At the HSE06 level, As2 Pd2 Sr1 (I4/mmm, no. 139) (keeping the SrCo2As2 lattice) (remark: doubtful: it relaxed to a cell whose proportions differ from the given one's by over 8%; without LO-TO splitting) shows a highest phonon wavenumber at q = 0 (without LO–TO splitting) of 279 cm⁻¹. According to r²SCAN, omega-zirconium (P6/mmm, no. 191) (remark: without LO-TO splitting) has a highest phonon wavenumber at q = 0 (without LO–TO splitting) of 157 cm⁻¹. At the SevenNet-0 (machine-learned potential) level, Cu1 Ru1 Ti2 (P4/mmm, no. 123) (remark: without LO-TO splitting) shows a highest phonon wavenumber at q = 0 (without LO–TO splitting) of 221 cm⁻¹. According to r²SCAN, Br3 Cl1 Cs2 Hg1 (Immm, no. 71) (biaxial ε_∥ = +0.5%, (100) plane) (remark: without LO-TO splitting) has a highest phonon wavenumber at q = 0 (without LO–TO splitting) of 181 cm⁻¹. At the MACE-MPA-0 (machine-learned potential) level, Sn3C2Ge (Imm2) (remark: without LO-TO splitting) shows a highest phonon wavenumber at q = 0 (without LO–TO splitting) of 468 cm⁻¹. According to r²SCAN, Br3 Li1 Sn1 (P2_1/m, no. 11) (shear strain of +2.25% between the [100] and [010] directions) (remark: without LO-TO splitting) has a highest phonon wavenumber at q = 0 (without LO–TO splitting) of 329 cm⁻¹. According to HISS, Be2 Hg2 S1 Te3 (Pmm2, no. 25) (remark: without LO-TO splitting) has a highest phonon wavenumber at q = 0 (without LO–TO splitting) of 506 cm⁻¹. According to PBEsol, Cd4 S3 Se1 (Cm, no. 8) (remark: without LO-TO splitting) has a highest phonon wavenumber at q = 0 (without LO–TO splitting) of 287 cm⁻¹. According to r²SCAN, orthorhombic indium orthovanadate (uniaxially strained by +1.6% along [100]) (remark: without LO-TO splitting) has a highest phonon wavenumber at q = 0 (without LO–TO splitting) of 943 cm⁻¹. Experimentally, unstrained InVO4 (Cmcm) has a highest zone-centre phonon of 918 cm⁻¹ (Raman). According to PET-OMat-S (machine-learned potential), BaSrPdAg (Amm2) (-2% biaxial strain in the (001) plane) (remark: without LO-TO splitting) has a highest phonon wavenumber at q = 0 (without LO–TO splitting) of 118 cm⁻¹. At the HSE06 level, MgScInSi (Pmmm) (remark: without LO-TO splitting) shows a highest phonon wavenumber at q = 0 (without LO–TO splitting) of 293 cm⁻¹. At the PET-OMAD-S (machine-learned potential) level, Be1 S4 Zn3 (I-42m, no. 121) (remark: without LO-TO splitting) shows a highest phonon wavenumber at q = 0 (without LO–TO splitting) of 532 cm⁻¹. At the PBEsol level, NiSn (P63/mmc) (+1.5% uniaxial strain along [0001], other dimensions held) (remark: without LO-TO splitting) shows a highest phonon wavenumber at q = 0 (without LO–TO splitting) of 246 cm⁻¹. At the HSEsol level, wurtzite beryllium sulphide (at 1.5 GPa) (remark: without LO-TO splitting) shows a highest phonon wavenumber at q = 0 (without LO–TO splitting) of 636 cm⁻¹. At the MACE-MPA-0 (machine-learned potential) level, Al3 Cu1 Hf3 Si2 (P-62m, no. 189) (remark: without LO-TO splitting) shows a highest phonon wavenumber at q = 0 (without LO–TO splitting) of 363 cm⁻¹. At the r2SCAN+D3(BJ) level, Ni1 Pt1 S4 (P2/m, no. 10) (remark: without LO-TO splitting) shows a highest phonon wavenumber at q = 0 (without LO–TO splitting) of 364 cm⁻¹.